Simulation summary

- SnSSe (space group C2/m): DFT-LDA (remark: doubtful: the k-points may have missed a band edge, or a crossing of bands) computed energy gap 0.5 eV [experiment: SnSSe (alloy, P-3m1): band gap 1.59 eV (nanostructure, diffuse reflectance)]
- zinc-blende CuCl (space group F-43m), +1.5% uniaxial strain along [110]: PET-OMAD-S+D3(BJ) (machine-learned potential) minimum optical phonon frequency ω_min at the Γ point (imaginary modes negative) 183.4 cm^-1
- LiSrV2O6 (space group Cmmm): PBE+U max. atomic spin moment ms 0.680 μ_B
- AsSbSTe₂ (space group Cm): RPBE computed smallest valence-to-conduction band gap at the same k-point 0.424 eV
- Be4TeO7 (space group F-43m), at 3 GPa: GGA-PBEsol (remark: without LO-TO splitting) highest optical phonon frequency at Γ 978 cm^-1
- zinc-blende LiI: GGA-PBEsol (remark: without LO-TO splitting) highest optical phonon frequency at Γ 270 cm^-1 [experiment: LiI (Fm-3m): highest zone-centre phonon 144 cm⁻¹ (film, far-infrared transmission)]
- Sn3ReS4Se4 (space group P3m1), at 4 GPa: DFT-LDA average DOS within approximately ±0.4 eV of the Fermi level 0.407 states/eV per atom
- lutetium silver iron oxide (LuAg₂FeO₄) (space group C2/m): SevenNet-0 (machine-learned potential) (remark: without LO-TO splitting) highest optical phonon frequency at Γ 602 cm^-1
- Ni8SiGe7 (space group Pm): GGA-PBEsol (remark: doubtful: the average over energy may be far from the value at the Fermi level itself, and can even change the other way) average DOS within approximately ±0.4 eV of the Fermi level 0.297 states/eV per atom
- scandium aluminum nitride (ScAlN₂) (space group C2/m): GGA-PBEsol mean atomic volume 10 A^3/atom
- CsTlNb2O7 (space group P4/mmm): MACE-MPA-0 (machine-learned potential) E_form -2.1 eV/atom
- zirconium tantalum titanium silicide (ZrTaTi₂Si₄) (space group Pmmm): revTPSS (remark: doubtful: it includes the strain energy of another functional's geometry) E_form -0.6 eV/atom